DFT results

SiVN2F2 [Pm] | PET-OMat-S (machine-learned potential) | volume: 14.0 Å³ per atom
ordered Cd0.5Hg0.5Se [P-4m2], (001) in-plane biaxial strain of -3% | Stillinger-Weber (force field) | volume: 27.1 Å³ per atom
In4GaBAs6 [Cm] | r²SCAN | volume: 24.8 Å³ per atom
CoIr [R-3m] | GGA-PBEsol (remark: not the ground state) | volume: 12.4 Å³ per atom
CsCu2Cl3 [Cmcm], (001) in-plane biaxial strain of -0.8% | GGA-PBEsol | volume: 25.3 Å³ per atom [experiment: unstrained CsCu2Cl3 (Cmcm): volume 26.35 Å³/atom (diffraction)]
gallium mononitride (GaN) | r²SCAN | volume: 11.4 Å³ per atom [experiment: volume 11.52 Å³/atom (diffraction)]
CsMgVF6 [Imma] | PBE+U | volume: 16.3 Å³ per atom
stannite-type copper zinc tin sulphide, uniaxially strained by -3% along [001] | MACE-MPA-0 (machine-learned potential) | volume: 20.3 Å³ per atom [experiment: unstrained Cu2ZnSnS4 (I-4): volume 20.02 Å³/atom (293 K, diffraction)]